DFT results

1. Cs3RbK2BiAs in P3m1, 2 + 2 superlattice: DFT (PBEsol) E_f -0.3 eV/atom
2. 2H-tantalum disulfide: HSE06+D3(BJ) E_f -1.3 eV/atom; vs lab value: formation enthalpy = -354 kJ/mol, or -1.223 eV/atom (powder, Kubaschewski's thermochemical tables)
3. U2AsPS2 in P4/nmm, 1 + 1 superlattice: PBEsol+SOC (remark: doubtful) calculated Eg 0.0 eV
4. monoclinic ordered KZr0.5Ti0.5O3 in Cm, 1/1 SL: MACE-MPA-0 (machine-learned potential) E_f -2.5 eV/atom
5. monoclinic ordered In0.5Ga0.5VO4 in P2, 1/1 SL: HSE06 hybrid DFT E_f -2.1 eV/atom
6. Sr2LiAgIn4Sn2 in Aem2, 2 + 2 superlattice: r²SCAN+SOC E_f -0.5 eV/atom
7. rhombohedral TmNaSe2 in R-3m: r2SCAN meta-GGA mean density of states in a window of roughly ±0.4 eV centred on EF 0.592 states/eV per atom, degree of spin polarisation around EF -77.85 %, largest local spin magnetic moment μ_spin 1.788 Bohr magnetons
8. ZrTiSi in Pma2, 2 + 2 superlattice: AM05 mean density of states in a window of roughly ±0.4 eV centred on EF 0.834 states/eV per atom
9. NbAsP in P2/m, 1 + 1 superlattice: LAK (remark: doubtful: it includes the strain energy of another functional's geometry) E_f -0.6 eV/atom
10. Y2SiGe in C2/m, 2 + 2 superlattice: DFT (PBEsol) mean density of states in a window of roughly ±0.4 eV centred on EF 0.516 states/eV per atom
11. CrSCl, sheet, two layers, parallel, Cl over Cl: r²SCAN+rVV10 net spin moment 1.0 Bohr magnetons per atom
12. hexagonal ordered Ba0.5Sr0.5O in P-6m2, 1/1 SL: WC Voigt–Reuss–Hill shear modulus 43.16 GPa, VRH-averaged elastic modulus E 111.5 GPa, Poisson's ratio (Voigt–Reuss–Hill average) 0.291, speed of sound (longitudinal, polycrystalline) 5.000 km/s, polycrystalline transverse sound velocity 2.713 km/s, ΘD (elastic) 342.7 K